Crystal & Symmetry & System & Method & Remark & Result & observed \\
\hline
SnPtS$_4$ & C2/m, #12 & - & GGA-PBE & - & calculated band gap 0.58 eV & - \\
Sb$_2$Se$_2$Te & R3m, #160 & - & HSE06 & - & calculated minimum vertical band gap 0.611 eV & - \\
RhNiAs (100) & P4/nmm, #129 & t$_{film}$ = 8.9 Å & GGA-PBE & doubtful: it includes the strain energy of another functional's geometry & γ$_{surf}$ 1.43 J/m² & - \\
NiCu (11-20) & P-6m2, #187 & t$_{film}$ = 6.2 Å & SevenNet-l3i5 (machine-learned potential) & - & γ$_{surf}$ 1.94 J/m² & - \\
ordered In$_{0.5}$Ga$_{0.5}$N (11-20) & P3m1, #156 & t$_{film}$ = 6.7 Å & HSE06@PBE & - & calculated band gap 1.79 eV & In0.5Ga0.5N (alloy, wurtzite, P63mc): band gap 1.75 eV (film, 295 K, optical absorption) \\
Fe$_2$CoNi & P4/mmm, #123 & - & GGA-PBEsol & doubtful: the cell's symmetry or starting geometry may have kept it from a lower structure & net spin moment 1.93 μ_B/atom & - \\
Ta2NbCN2 & Amm2 & - & PET-MAD-S 1.6 (machine-learned potential) & without LO-TO splitting & highest-frequency Γ mode without LO–TO splitting 741 1/cm & - \\
PtPdGe$_2$ (010) & Pmc2$_1$, #26 & t$_{film}$ = 18.4 Å & optB88-vdW & doubtful: it includes the strain energy of another functional's geometry & γ$_{surf}$ 1.65 J/m² & - \\
Fe$_2$RhCo & Fm-3m, #225 & - & GGA-PBEsol & - & bulk modulus 220 GPa & - \\
ordered MgSn$_{0.25}$Ge$_{0.25}$Si$_{0.5}$N$_2$ & P1, #1 & neutral Ge-on-Si antisite (site 1 of 2), 32-atom supercell & GGA-PBEsol & - & average outward breathing displacement of the defect's nearest neighbours 0.097 Å; maximum host-atom displacement 0.110 Å & - \\
Sn$_2$Si$_2$GeC$_3$ & Fmm2, #42 & - & GGA-PBE & - & crystallographic density D$_x$ 5.327 g cm⁻³; average nearest-neighbour interatomic distance 2.066 Å; unit cell dimension a 6.943 Å; cell length b 7.185 Å; c-axis lattice parameter 10.05 Å; mean separation ⟨d⟩ between germanium and its 4 closest neighbors 2.410 Å & - \\
beta-Ge$_3$N$_4$ (0001) & - & t$_{film}$ = 7.8 Å & LDA & - & calculated band gap 0.59 eV & - \\
Pd$_3$PtSiGe$_3$ & Imm2, #44 & - & LDA & doubtful: it includes the strain energy of another functional's geometry & enthalpy of formation -0.47 eV atom⁻¹ & - \\
CaMg$_4$O$_5$ & R-3m, #166 & P substituting for O (site 2 of 3), dopant: P, 6.67% & B3LYP & - & calculated largest spacing between adjacent energy levels near the Fermi level 3.187 eV; calculated energy gap between occupied and unoccupied states 0.000 eV; net spin magnetization integrated over the cell 1 Bohr magnetons; maximum atom-resolved spin moment 0.339 Bohr magnetons & - \\
CaGe$_2$Sn$_3$O$_6$ & Cm, #8 & - & GGA-PBEsol & - & harmonic average of the effective mass of holes over crystal directions 1.601 m₀; Γ-point frequency of the computational cell's topmost phonon branch 556.4 1/cm & - \\
InS & P6$_3$/mmc, #194 & 2D sheet, thickness of 2 layers & HSE06@PBE & - & calculated band gap 2.12 eV & bulk InS (β, orthorhombic, Pnnm): band gap 2.07 eV (indirect) \\
Ga$_2$SbBi & R3m, #160 & neutral Ga-site vacancy (next to 1 Bi and 3 Sb), 28-atom supercell & GGA-PBE & - & average outward breathing displacement of the defect's nearest neighbours -0.325 Å; maximum host-atom displacement 0.484 Å & - \\
SrCa$_2$F$_6$ & I4/mmm, #139 & - & LDA & doubtful: it includes the strain energy of another functional's geometry & enthalpy of formation -4.22 eV atom⁻¹ & - \\
SiPb & P6$_3$mc, #186 & - & LDA & - & near-Fermi-level density of states (DOS, window half-width ≈ 0.4 eV) 0.083 states/eV per atom & - \\
NbWCN & Pmm2, #25 & Bi substituting for W, dopant: Bi, 25% & PW91 & - & near-Fermi-level density of states (DOS, window half-width ≈ 0.4 eV) 0.267 states/eV per atom & - \\
ordered Sr$_{0.25}$Ca$_{0.25}$Ba$_{0.5}$ZrO$_3$ & I4/mmm, #139 & - & GGA-PBEsol & - & enthalpy of formation -3.35 eV atom⁻¹ & - \\
Zr$_2$SnPtSe$_8$ & - & 2D sheet & GGA-PBE & - & electron affinity 5.03 eV & - \\
SnSe2 & - & sheet & GGA-PBE & - & unit cell dimension a 3.869 Å; average nearest-neighbour interatomic distance 2.745 Å; distance between the outermost atomic planes 3.192 Å; mean separation ⟨d⟩ between selenium and its 3 closest neighbors 2.745 Å & - \\
WSnTe$_2$Se$_2$ & P-1, #2 & - & LAK & doubtful: it includes the strain energy of another functional's geometry & enthalpy of formation -0.06 eV atom⁻¹ & - \\
HgSe & - & thin film exposing the (110) face, ≈9 Å thick, Se → S substitution at the outermost Se sites & LDA & - & calculated minimum vertical band gap 0.565 eV & - \\
VSSe & P63mc & sheet, 1 layer & PBE+D3(BJ) & doubtful & near-Fermi-level density of states (DOS, window half-width ≈ 0.2 eV) 0.877 states/eV per atom & - \\
NbCo$_3$ & P4/mmm, #123 & Pt substituting for Co (site 1 of 2), 8.33% Pt-doped, under -2% (001) epitaxial strain & GGA-PBE & - & unit cell dimension a 3.557 Å; c-axis lattice parameter 3.788 Å; ⟨d$_{NN}$⟩ (dopant site, 12-fold coordination) 2.615 Å; per-atom volume change ΔV/V$_0$ 2.389 % & - \\
Ti4CN & I-4m2 & (100) surface, 6.2 Å film & LDA & - & work function 3.61 eV & - \\
Cu$_2$SnS$_3$ (010) & Cc, #9 & t$_{film}$ = 5.8 Å & HSEsol & - & valence band maximum below the vacuum level 5.68 eV & Cu2SnS3 (Cc): ionisation energy 5.18 eV (powder, photoemission yield spectroscopy) \\
alpha-ZrSi & Pnma & (010) surface, 3.8 Å film & rVV10 & - & near-Fermi-level density of states (DOS, window half-width ≈ 0.2 eV) 0.627 states/eV per atom & - \\
Ti$_4$C$_3$N & R-3m, #166 & neutral C-site vacancy (site 1 of 2), 32-atom supercell & GGA-PBEsol & - & average outward breathing displacement of the defect's nearest neighbours 0.074 Å; maximum host-atom displacement 0.075 Å & - \\
θ-TaN & P-6m2, #187 & neutral interstitial C atom, -1% biaxial (0001) strain, 36-atom supercell, Ta-rich conditions & PET-OMat-S (machine-learned potential) & - & E$_{form}$ 5.95 eV & - \\